Simulation summary

HfNi3 (R-3m) by r2SCAN => E_f -0.5 eV atom⁻¹; vs observed: HfNi3 (P63/mmc): formation enthalpy = -200 kJ/mol
Ba3Dy4O9 (R-3c) by r2SCAN => E_f -3.5 eV atom⁻¹
NdPt3Cd2In3 (Amm2) by r2SCAN => E_f -0.6 eV atom⁻¹
CsZn4P3 (R-3m) by r2SCAN+rVV10 => E_f -0.4 eV atom⁻¹
TmSI (Pmmn) by PBE => E_f -1.8 eV atom⁻¹
TlFeO2 (R-3c) by r2SCAN+rVV10 => E_f -1.4 eV atom⁻¹
Mo5As4 (I4/m) by r2SCAN => E_f -0.3 eV atom⁻¹
GaAl2N3 (Cm) by HSE06 => E_f -1.2 eV atom⁻¹
Nb3Cr3BP2 (P-62m) by r2SCAN => E_f -0.6 eV atom⁻¹
CuPN2 (I-42d) by PBE => E_f -0.1 eV atom⁻¹
CrCoSiP (P21) by r2SCAN => E_f -0.3 eV atom⁻¹
titanium monobromide (TiBr) (P-3m1) by rev-vdW-DF2 => E_f -0.8 eV atom⁻¹